DFT results

| Crystal | Space group | Method | Result | observed |
|---|---|---|---|---|
| ZnBaAsF | P4/nmm | r2SCAN | gap slope with pressure -0.2 meV/GPa; computed gap slope with log volume 0.01 eV; computed least direct gap slope with log volume 0.01 eV; hydrostatic bulk modulus 54.9 GPa | bulk modulus 56 GPa (powder, synchrotron XRD in a diamond anvil cell to 17.5 GPa) |
| Fe2Ba3TeO9 | P6_3mc | r2SCAN+U | gap slope with pressure 17.2 meV/GPa; computed gap slope with log volume -2.11 eV; computed least direct gap slope with log volume -2.11 eV; log moment slope with log volume 0.02; hydrostatic bulk modulus 122 GPa | - |